DFT results

At the r2SCAN+rVV10 level, In₃Ga₄O₁₃As in No. 148 shows a volume per atom of 11 Å³/atom. At the r2SCAN level, NiCo₂Ge₃ in No. 19 shows a volume per atom of 12 Å³/atom. According to HSE06+D3, Cu₃LaSeS₂ in No. 62 has a volume per atom of 17 Å³/atom. At the HSE06+D3 level, Cd3(OH)2Cl4 in R-3m shows a volume per atom of 18 Å³/atom. According to r2SCAN+U, VSiO(PO4)2 in P4/ncc has a volume per atom of 12 Å³/atom. Measurements on it find a volume of 12.02 Å³/atom (diffraction). According to r2SCAN+rVV10, BeGeP2 in I-42d has a volume per atom of 17 Å³/atom. At the r2SCAN level, YCo2Si4 in R-3m shows a volume per atom of 14 Å³/atom. At the r2SCAN level, AgCu2PS4 in Pmn21 shows a volume per atom of 18 Å³/atom. According to PBEsol, NiBaC₂ in No. 119 has a volume per atom of 20 Å³/atom. According to r2SCAN, Ba2PdAu2 in Cmcm has a volume per atom of 30 Å³/atom. At the r2SCAN level, Al₂BeC₂ in No. 115 shows a volume per atom of 10 Å³/atom. According to r2SCAN, Al₂₀Nb₂Pr in No. 227 has a volume per atom of 17 Å³/atom. According to r2SCAN, HfGe₈Si₇ in No. 216 has a volume per atom of 22 Å³/atom. At the HSE06 level, Gd₂NH₃ in No. 224 shows a volume per atom of 13 Å³/atom. At the r2SCAN level, Hf4PdAu in Cmmm shows a volume per atom of 20 Å³/atom. At the HSE06 level, SrMn3InAl7Te16 in P1 shows a volume per atom of 34 Å³/atom. According to r2SCAN, Ir₂Rh₂Si₃As in No. 7 has a volume per atom of 14 Å³/atom. At the r2SCAN level, ZnY₂F₈ in No. 5 shows a volume per atom of 13 Å³/atom. At the r2SCAN level, Pd11AgSn2Te4 in P4mm shows a volume per atom of 19 Å³/atom. At the r2SCAN level, In₂PdCa in No. 63 shows a volume per atom of 23 Å³/atom. At the r2SCAN level, CsMg2(BF4)5 in P-1 shows a volume per atom of 16 Å³/atom. At the r2SCAN+rVV10 level, BiAgBa₂ in No. 225 shows a volume per atom of 36 Å³/atom. At the r2SCAN level, SnGaLuBa₂O₃ in No. 129 shows a volume per atom of 21 Å³/atom. According to r2SCAN, Ta₁₀O₁₁ in No. 123 has a volume per atom of 13 Å³/atom. At the LDA level, Al₂Au₂Cu in No. 164 shows a volume per atom of 16 Å³/atom. At the r2SCAN+U level, HfPt₂Ce₈O₂₀ in No. 5 shows a volume per atom of 13 Å³/atom. At the r2SCAN level, ordered Sc₀.₂Al₀.₈N in No. 160 shows a volume per atom of 11 Å³/atom. According to r2SCAN, AlW₃Hf₂ in No. 194 has a volume per atom of 18 Å³/atom. At the r2SCAN level, ordered Sn₀.₂₅Ge₀.₅Si₀.₂₅ in No. 115 shows a volume per atom of 25 Å³/atom. According to r2SCAN, PuLuO₄ in No. 70 has a volume per atom of 12 Å³/atom. At the r2SCAN level, MgSiTeO6 in P312 shows a volume per atom of 10 Å³/atom. According to r2SCAN, BeTeO₄ in No. 82 (non-spin-polarized) has a volume per atom of 15 Å³/atom.